| crystal | symmetry | functional | V/N [Å3/atom] | observed |
|---|---|---|---|---|
| LiSn | P2/m, #10 | DFT (r2SCAN) | 20.6 | volume = 20.53 Å³/atom (diffraction) |